DFT results

Q: What does r²SCAN+D4 give for C6H8S3 [C2]?
A: The net moment is 0.00 μB/atom.

Q: What does DFT (PBE) give for MoN2Ti [R-3m]?
A: The energy of formation is -0.92 eV/atom.

Task: estimate the HSE06 hybrid DFT result for ordered PbTe0.5Se0.5 [Pm].
Answer: calculated least direct gap 0.77 eV
Measurements on PbTe0.5Se0.5 (alloy, Fm-3m) find a band gap of 0.3 eV (300 K, optical gap).

Task: estimate the r2SCAN meta-GGA result for CoIn5Ni8 [Amm2] (remark: the magnetic order is undecided).
Answer: net moment 0.00 μB/atom